| compound | space group | system | theory | remark | result | measured |
|---|---|---|---|---|---|---|
| Ag2ZnSiO4 | Pc, #7 | positive charge carriers (holes) | r2SCAN + SOC | The undoped crystal's own electrons and holes change the coefficient by 10 μV/K or more up to 10¹⁹ per cm³ at 900 K, and the second set's often at heavier doping and lower temperature too. Those values, of which some even have their sign reversed, hang on the gap, and on giving electrons and holes the same relaxation time. r2SCAN usually makes a gap too narrow. HSE06 gives these bands a gap of 2.18 eV; The holes are so heavy that they may hop rather than move in bands, which the calculation assumes | thermoelectric power at 900 K and a carrier density of 1e+18 cm⁻³ -410 uV/K; thermoelectric power at 900 K and a carrier density of 1e+19 cm⁻³ 531 uV/K; thermoelectric power at 900 K and a carrier density of 1e+20 cm⁻³ 457 uV/K; thermoelectric power at 900 K and a carrier density of 1e+21 cm⁻³ 260 uV/K | - |
| CaMgTe2 | R-3m | - | r2SCAN + SOC | - | intrinsic Seebeck coefficient at 900 K with DOS scattering 29 uV/K | - |
| HgZn2Se3 | Cc, #9 | - | HSE06 + SOC | - | intrinsic σ/τ at 900 K 0.0013 ×10¹⁸ per Ω m s | - |
| CrB-type CaSi | Cmcm | - | r2SCAN | - | ρ_a(300 K) 41 micro-ohm cm; 300 K resistivity in the b direction 69 micro-ohm cm; ρ (I ∥ c) at 300 K 24 micro-ohm cm | resistivity 282 μΩ cm (polycrystal, 273 K), resistivity 61.8 μΩ cm (CrB type, 300 K, four-point van der Pauw) |